Task: estimate the DFT-r2SCAN result for Fe2Ni3O8Si in R-3m.
Answer: average volume per atom 9.7 Å³ per atom

Task: estimate the DFT-PBE result for Ca2ZnAs2 (calcium zinc arsenide) in Ibam.
Answer: net magnetization 0.00 μB/atom

Q: What does DFT-r2SCAN give for Bi2S11 (bismuth sulfide) in Pmn21?
A: The average volume per atom is 31.5 Å³ per atom.

Task: estimate the HSE06+D3 result for Ga2Sb4SiZn in I-42m.
Answer: average volume per atom 27.0 Å³ per atom

Task: estimate the DFT-PBE result for La4Rh3Te4 in Imm2.
Answer: average volume per atom 26.8 Å³ per atom

Q: What does DFT-HSE06 give for O6Ra2Sr in C2/m?
A: The ΔEf is -1.80 eV atom⁻¹.

Task: estimate the DFT-HSE06 result for Li3Mg2ZnN3 (lithium magnesium zinc nitride) in Imm2.
Answer: theoretical E_gap 3.01 eV

Q: What does DFT-r2SCAN give for BaSrMn2P4 (barium strontium manganese phosphide) in Amm2?
A: The theoretical E_gap is 0.00 eV.

Q: What does a learned potential, harmonic, on a structure that the potential relaxed and DFT didn't give for Mg3ZnSe4 in I-42m?
A: The MLIP-predicted lowest ω_opt(Γ) (< 0 if imaginary) is 80 cm⁻¹, the highest Γ-point phonon frequency without LO-TO splitting (machine-learning potential) is 316 cm⁻¹, the lowest phonon frequency at cell-doubling wavevectors from a machine-learning potential (negative if imaginary) is 53 cm⁻¹, the most negative phonon frequency (MLIP, 0 if no imaginary modes) is 0 cm⁻¹, the highest phonon frequency from a machine-learned interatomic potential is 350 cm⁻¹ and the ⟨ωph⟩ (ML potential) is 186 cm⁻¹.

Q: What does DFT-r2SCAN give for U5RuN3 (uranium ruthenium nitride) in P4/mmm?
A: The D_calc is 14.71 g/cm3, the energy above the convex hull of competing phases is 125 meV/atom, the cohesive energy Ec is 6.31 eV atom⁻¹ and the total density of states (TDOS) at EF is 1.36 per eV per atom.

Task: estimate the DFT-r2SCAN result for intermetallic Lu3MgAu2In3 in P-62m.
Answer: ΔEf -0.63 eV atom⁻¹

Task: estimate the r²SCANh result for LiCaN (lithium calcium nitride) in Pnma.
Answer: ΔEf -0.76 eV atom⁻¹
Experimentally, LiCaN (Pnma) has a formation enthalpy of -217 kJ/mol (powder, high-temperature oxide melt drop solution calorimetry).

Q: What does DFT-HSE06 give for CsBiTe2 (cesium bismuth telluride) in P-3m1?
A: The theoretical E_gap is 1.38 eV.

Task: estimate the r²SCAN+rVV10 result for Rb2CuVS4 in Fddd.
Answer: D_calc 3.32 g/cm3, energy above the convex hull of competing phases 12 meV/atom and cohesive energy Ec 4.08 eV atom⁻¹

Task: estimate the DFT-r2SCAN result for BaHfF6 (barium hafnium fluoride) in Fm-3m.
Answer: D_calc 3.66 g/cm3, energy above the convex hull of competing phases 65 meV/atom and cohesive energy Ec 5.83 eV atom⁻¹

Q: What does the Bethe-Salpeter equation (on r²SCAN's bands) give for Ba2MgF6 (barium magnesium fluoride) in I4/mmm?
A: The S1 exciton binding energy (BSE) is 1.276 eV, the first bright exciton energy above S1 is 612 meV, the total oscillator strength of the lowest bright exciton is 0.57 per nm³, the oscillator strength of the first bright exciton along its strongest polarization direction is 0.9 per nm³ and the E(S1) − E(T1) is 51.8 meV.

Task: estimate the DFT-PBE result for intermetallic LiCoGa2 in Fm-3m.
Answer: net magnetization 0.00 μB/atom

Q: What does r²SCAN+rVV10 give for ClLiO4 in I-42m?
A: The net magnetization is 0.00 μB/atom.

Task: estimate the r²SCAN+rVV10 result for AgBr4Sb in I-4m2.
Answer: D_calc 4.98 g/cm3 and cohesive energy Ec 2.50 eV atom⁻¹

Q: What does DFT-r2SCAN give for KNa2Cu3Te3 (potassium sodium copper telluride) in P-6m2?
A: The net magnetization is 0.00 μB/atom.

Task: estimate the r²SCAN+U+rVV10 result for ZnMoCl4 (zinc molybdenum chloride) in C2/m.
Answer: net magnetization 0.00 μB/atom

Q: What does DFT-r2SCAN give for AsO4Rh in I41md?
A: The net magnetization is 0.00 μB/atom.

Task: estimate the DFT-PBE result for AgIrF7 (silver iridium fluoride) in Imma.
Answer: ΔEf -1.40 eV atom⁻¹

Q: What does DFT-HSE06 give for Ac3GaO6 in P21/c?
A: The ΔEf is -2.93 eV atom⁻¹.

Q: What does DFT-r2SCAN give for intermetallic LaPtCu in Pnma?
A: The D_calc is 10.62 g/cm3, the energy above the convex hull of competing phases is 47 meV/atom, the cohesive energy Ec is 5.30 eV atom⁻¹ and the total density of states (TDOS) at EF is 0.57 per eV per atom.

Task: estimate the r²SCAN+D4 result for CINSe in P21.
Answer: D_calc 3.56 g/cm3 and energy above the convex hull of competing phases 494 meV/atom

Q: What does DFT-r2SCAN give for ScZrGe (scandium zirconium germanide) in I4/mmm?
A: The ΔEf is -0.73 eV atom⁻¹.

Task: estimate the DFT-r2SCAN result for Ca3Mn4Si4 (calcium manganese silicide) in I4/mmm.
Answer: ΔEf -0.51 eV atom⁻¹

Task: estimate the DFT-HSE06 result for NaTlCl2 (sodium thallium chloride) in P63/mmc.
Answer: theoretical minimum direct band gap 4.25 eV

Q: What does DFT-r2SCAN give for Mn4Fe5Co6Si5 (manganese iron cobalt silicide) in I-4?
A: The D_calc is 7.65 g/cm3, the energy above the convex hull of competing phases is 56 meV/atom, the cohesive energy Ec is 4.74 eV atom⁻¹ and the total density of states (TDOS) at EF is 0.53 per eV per atom.

Q: What does DFT-r2SCAN give for K8Cu3O8 in P-1?
A: The net magnetization is 0.05 μB/atom.

Q: What does r²SCAN+rVV10 give for F2Mg5N2Te in I4/mmm?
A: The D_calc is 3.42 g/cm3 and the cohesive energy Ec is 3.96 eV atom⁻¹.